Formula; Symmetry; System; Functional; Result; measured
ordered MgSn0.5Si0.5N2; I-42m, tetragonal; -; DSH; "calculated smallest direct gap 3.769 eV; median energy of the optical transitions 9.378 eV"; -
BiSe2; P-1; at 4 GPa; GAM; calculated smallest direct gap 0.335 eV; -
K2LiGaF6; Fm-3m, cubic; -; hybrid DFT (HSE06); calculated smallest direct gap 8.829 eV; -
Ba4SbTe2I; I4/mmm, tetragonal; -; evGW@r²SCAN; calculated smallest direct gap 1.849 eV; -
WMo2Se4Te2; P3m1, trigonal; +3.6% uniaxial strain parallel to [11-20]; HSE06+D3; "calculated smallest direct gap 0.906 eV; hole mass (harmonic mean over directions) 0.619 m_e; energy relative to the unstrained cell 13.35 meV/atom; uniaxial stress, positive in tension 5.234 GPa"; -
GeMgSe2; Cmc21, orthorhombic; -; hybrid DFT (HSE06); calculated smallest direct gap 0.697 eV; -
Cu2ZnGeS4; Ama2, orthorhombic; -; hybrid DFT (HSE06); "calculated smallest direct gap 1.682 eV; median energy of the optical transitions 6.849 eV"; Cu2ZnGeS4 (Pmn21): smallest direct gap 2.38 eV (300 K, electrolyte electroreflectance)
ZnO; P3m1; +3.6% biaxial strain in the (0001) plane, other dimensions held; M08-HX; "calculated smallest direct gap 5.633 eV; median energy of the optical transitions 13.87 eV"; unstrained ZnO (wurtzite, P63mc): band gap 3.37 eV
calcium ferrite-type CaAl2O4; Pnma; at 8 GPa; DFT (r2SCAN); calculated smallest direct gap 5.478 eV; -
LiBrF6; R-3m; -; hybrid DFT (HSE06); "calculated smallest direct gap 4.840 eV; hole mass (harmonic mean over directions) 1.805 m_e"; -
TlAlW2O8; P-3m1, trigonal; -; PBEsol0; "calculated smallest direct gap 7.000 eV; median energy of the optical transitions 10.30 eV"; -
Ba3Sc2Bi4; C2/m; +1.5% biaxial strain in the (100) plane, other dimensions held; GW (G₀W₀@PBE); calculated smallest direct gap 1.160 eV; -
ordered Zn0.25Cd0.75Te0.25Se0.75; R3m, rhombohedral; -; DFT (LDA); calculated smallest direct gap 0.486 eV; -
ordered GaP0.75Sb0.25; I-42m, tetragonal; -; DFT (r2SCAN); calculated smallest direct gap 1.239 eV; -
C10H14O4Pt; P-1, triclinic; (001) biaxial strain, ε = +0.5%; r²SCAN0; calculated smallest direct gap 4.610 eV; -
InSbSSe2; P3m1; +0.5% uniaxial strain along [11-20]; HSE06+D3(BJ); "calculated smallest direct gap 0.892 eV; hole mass (harmonic mean over directions) 0.514 m_e; median energy of the optical transitions 3.691 eV"; -
triclinic tetrathiafulvalene (C6H4S4); -; under an applied pressure of 0.5 GPa; HSE06+D3(BJ); "calculated smallest direct gap 2.578 eV; hole mass (harmonic mean over directions) 2.175 m_e"; -
ordered In0.2Al0.8P0.8Sb0.2; R3m, rhombohedral; (0001) biaxial strain, ε = +3%; Hartree-Fock; calculated smallest direct gap 6.798 eV; -
ordered Mg0.125Zn0.875O; Cm, monoclinic; (100) biaxial strain, ε = +1.6%; mBJ; calculated smallest direct gap 2.832 eV; -
SiSe; Cmc21, orthorhombic; -; hybrid DFT (HSE06); calculated smallest direct gap 1.199 eV; -
CdI3; C2; +1.6% biaxial strain in the (100) plane; DD-r²SCANH; "calculated smallest direct gap 3.611 eV; median energy of the optical transitions 7.374 eV"; -
C6H8Al2O4; P-1; at 4.5 GPa; DFT (LDA); calculated smallest direct gap 3.099 eV; -
ZnSeO4; I41/a, tetragonal; +1.5% uniaxial strain parallel to [100]; rev-vdW-DF2; calculated smallest direct gap 2.239 eV; -
WO3; P-421m, tetragonal; -0.8% uniaxial strain parallel to [001]; LAK; calculated smallest direct gap 1.846 eV; unstrained WO3 (P21/c): smallest direct gap 3.5 eV (direct optical gap, photoelectrochemical)
SbAsTe3; C2/m, monoclinic; -; B3PW91; calculated smallest direct gap 0.625 eV; -
Pb2GeO4; Pnma, orthorhombic; -; hybrid DFT (HSE06); calculated smallest direct gap 4.076 eV; -
C28H16N2; C2/c; -; HSE06+D3(BJ); "calculated smallest direct gap 2.241 eV; hole mass (harmonic mean over directions) 5.674 m_e"; -
Hg2SO4; P2/c; -2.4% uniaxial strain along [010]; rev-vdW-DF2; calculated smallest direct gap 2.499 eV; -
KVN2; Fd-3m; -; SCAN+rVV10; calculated smallest direct gap 0.809 eV; -
Ba3SrNb2O9; P63/mmc; +3% biaxial strain in the (0001) plane, other dimensions held; DFT-PBEsol; calculated smallest direct gap 3.392 eV; -
Bi12HfO20; I23, cubic; (001) biaxial strain, ε = +2.4%; hybrid DFT (HSE06); calculated smallest direct gap 3.831 eV; -
C6H5NO3; P21/m, monoclinic; under an applied pressure of 1 GPa; DD-PBE0; calculated smallest direct gap 5.184 eV; -